{"formula": "Cs2Tl2Cl3F3", "sg": "R3m", "xc": "HSE06@PBE", "calculated largest energy gap near the Fermi level [eV]": 3.217, "calculated electronic gap between occupied and empty levels [eV]": 3.217}
{"formula": "Sn3GeO8", "sg": "Cmmm", "case": "neutral Sn-site vacancy (site 2 of 2), supercell size: 24 atoms", "xc": "PBEsol", "calculated largest energy gap near the Fermi level [eV]": 1.230, "calculated electronic gap between occupied and empty levels [eV]": 0.000}
{"formula": "magnesium germanium nitride (MgGeN2)", "sg": "P3m1", "xc": "HSE06", "calculated largest energy gap near the Fermi level [eV]": 1.443, "calculated electronic gap between occupied and empty levels [eV]": 1.443, "lab value": "MgGeN2 (Pna21): band gap = 4.28 eV (film, optical transmittance)"}
{"formula": "GeSb2S2Te2", "sg": "R3m", "xc": "HSEsol", "calculated largest energy gap near the Fermi level [eV]": 0.656, "calculated electronic gap between occupied and empty levels [eV]": 0.656}
{"formula": "Ga3PAsSb", "sg": "Imm2", "case": "neutral P-on-Sb antisite, 30-atom cell", "xc": "PBE0@PBE", "calculated largest energy gap near the Fermi level [eV]": 1.720, "calculated electronic gap between occupied and empty levels [eV]": 1.720}
{"formula": "Cu2ZnSnSe4", "sg": "I-42m", "case": "Ge substituting for Sn, 1 in 4", "xc": "vdW-DF-cx", "calculated largest energy gap near the Fermi level [eV]": 0.489, "calculated electronic gap between occupied and empty levels [eV]": 0.000, "lab value": "undoped Cu2ZnSnSe4 (I-4): band gap = 1.0 eV (direct)"}
{"formula": "cobalt aluminate spinel", "case": "neutral Co-site vacancy, supercell size: 56 atoms", "xc": "PBE0", "calculated largest energy gap near the Fermi level [eV]": 2.363, "calculated electronic gap between occupied and empty levels [eV]": 0.000, "M_tot per cell [μB]": 1, "largest on-site spin moment [μB]": 2.865, "lab value": "CoAl2O4 (Fd-3m): band gap = 3.9 eV (powder, nanostructure, diffuse reflectance)"}
{"formula": "CdHgBe3Se5", "sg": "Imm2", "case": "neutral Se antisite on the Hg site, supercell size: 50 atoms", "xc": "r2SCAN0", "calculated largest energy gap near the Fermi level [eV]": 2.810, "calculated electronic gap between occupied and empty levels [eV]": 2.810}
{"formula": "barium zirconate (BaZrO3)", "sg": "I4/mcm", "case": "N-for-O substitution (6-fold site), dopant: N, 8.33%", "xc": "PBE0", "calculated largest energy gap near the Fermi level [eV]": 2.522, "calculated electronic gap between occupied and empty levels [eV]": 0.000, "M_tot per cell [μB]": 1, "largest on-site spin moment [μB]": 0.640, "lab value": "undoped BaZrO3 (cubic perovskite, Pm-3m): band gap = 5.3 eV"}
{"formula": "ZrSnS4", "sg": "Pc", "xc": "GLLB-SC", "calculated largest energy gap near the Fermi level [eV]": 1.194, "calculated electronic gap between occupied and empty levels [eV]": 1.194}
{"formula": "Na4SiGeO6", "sg": "Cm", "case": "neutral O-site vacancy (site 3 of 8), supercell size: 24 atoms", "xc": "HSE06", "calculated largest energy gap near the Fermi level [eV]": 4.942, "calculated electronic gap between occupied and empty levels [eV]": 4.942}
{"formula": "Sc2In2AlN5", "sg": "R3m", "case": "neutral Al antisite on the Sc site (site 2 of 2), supercell size: 40 atoms", "xc": "HSE06+D3(BJ)-ATM", "calculated largest energy gap near the Fermi level [eV]": 2.720, "calculated electronic gap between occupied and empty levels [eV]": 2.720}